Crystal, Space group, System, Theory, Remark, Result, expt.
rock-salt LaAs, Fm-3m, +4.5% biaxial strain in the (001) plane, revPBE, -, energy relative to the unstrained structure 49.29 meV atom⁻¹; mean in-plane stress σ_∥ (positive = tensile) 5.185 GPa, -
trigonal ZnCdSe2, #156, +3.6% (0001) biaxial strain, r²SCAN, -, computed E_gap 1.14 eV, "unstrained ZnCdSe2 (alloy, F-43m): band gap 2.1 eV (experimental value quoted from Adachi's 2009 compilation)"
rhombohedral CsHgAs3O6, #146, -, HSE06@PBE, -, computed E_gap 2.74 eV, -
monoclinic K2TiCl6, #14, -, GGA-PBEsol, -, average volume per atom 25.9 Å^3/atom, K2TiCl6 (Fm-3m): volume 26.08 Å³/atom (diffraction)
trigonal ScGe2SbTe5, #156, -, LDA, doubtful: the gap is so narrow that the bands may be inverted, hole effective mass m_h* harmonically averaged over directions 0.071 mₑ, -
Ca2FeO2Cl2, I4/mmm, -, GGA-PBEsol, -, density of electronic states g(E) within roughly 0.2 eV on either side of the Fermi level 0.251 states/eV per atom; electron spin polarization in an energy window around E_F -63.07 %; maximum local spin moment 2.800 μ_B, -
monoclinic ZnGeN2, #14, -0.75% (001) biaxial strain, GGA-PBEsol, -, maximum distance from Zn to its first-shell neighbors 2.058 Å; lattice strain perpendicular to the (001) planes 0.548 %, -
monoclinic SnSiO4, #3, -1% axial strain in the [010] direction, PET-OMat-S (machine-learned potential), -, energy relative to the unstrained structure 0.187 meV atom⁻¹; uniaxial stress σ (positive in tension) -0.455 GPa, -